| Formula | Symmetry | System | Method | Volume [Å³ per atom] | experiment |
|---|---|---|---|---|---|
| In2PAs | P-4m2 | - | PET-OMAD-S (machine-learned potential) | 26.8 | - |
| zinc-blende ZnS | F-43m | -1.5% uniaxial strain along [111] | PBE+D3 | 19.7 | unstrained ZnS (F-43m): volume 20.51 Å³/atom (diffraction) |
| LaH3 | Fm-3m | - | LDA | 10.2 | - |
| B2 CsI | - | - | GGA-PBEsol | 45.7 | volume 47.62 Å³/atom (diffraction) |
| Ti2RuAl | P4/mmm | - | GGA-PBE | 15.5 | - |
| HfSiSe4 | I4_1/amd | - | MACE-MPA-0 (machine-learned potential) | 25.8 | - |
| Ru3Mo | Pm-3m | - | CHGNet 0.3.0 (machine-learned potential) | 14.4 | - |
| Ta | Im-3m | -1.5% equibiaxial strain in (001) | PET-MAD-S 1.6 (machine-learned potential) | 18.0 | unstrained Ta (Im-3m): volume 18.01 Å³/atom (diffraction) |
| marcasite-type FeSe2 | Pnnm | - | r²SCAN | 16.5 | volume 16.51 Å³/atom (148 K, diffraction) |
| Ge3Si | P-4m2 | +3% biaxial strain in the (001) plane | vdW-DF-cx | 23.4 | - |
| zinc-blende HgSe | F-43m | at 2 GPa | GGA-PBEsol | 28.0 | HgSe (F-43m) at ambient pressure: volume 27.98 Å³/atom (diffraction) |
| Na2Te | Fm-3m | uniaxially strained by -1.6% along [110] | PET-OMat-S (machine-learned potential) | 32.7 | unstrained Na2Te (Fm-3m): volume 32.42 Å³/atom (diffraction) |
| KYS2 | R-3m | - | r²SCAN | 25.9 | volume 25.54 Å³/atom (293 K, diffraction) |
| A15 Ti3Ir | - | - | LDA | 14.8 | volume 15.71 Å³/atom (diffraction) |
| rock-salt LiCl | Fm-3m | - | GGA-PBEsol | 16.2 | volume 17.00 Å³/atom (diffraction) |
| Mo2RhAl5 | P4/mmm | - | GGA-PBEsol | 14.7 | - |
| GeSi3 | P-4m2 | - | r²SCAN | 20.7 | - |
| hcp Mg | - | - | GGA-PBE | 22.9 | volume 23.24 Å³/atom (diffraction) |
| LaB6 | Pm-3m | - | r²SCAN | 10.2 | volume 10.26 Å³/atom (diffraction) |
| YPtSb | F-43m | at 0.5 GPa | LDA | 22.5 | YPtSb (F-43m) at ambient pressure: volume 23.05 Å³/atom (diffraction) |
| rhombohedral BaTiO3 | R3m | +1.5% uniaxial strain along [0001] | PET-MAD-S 1.6 (machine-learned potential) | 13.2 | unstrained BaTiO3 (R3m): volume 12.84 Å³/atom (diffraction) |
| zinc-blende BN | - | pressure: 4 GPa | PW91 | 5.9 | BN (F-43m) at ambient pressure: volume 5.91 Å³/atom (diffraction) |
| K2Pt | Fm-3m | - | GGA-PBE | 37.6 | - |
| A15 V3Au | Pm-3n | - | r²SCAN | 14.2 | V3Au (Pm-3m): volume 15.57 Å³/atom (diffraction) |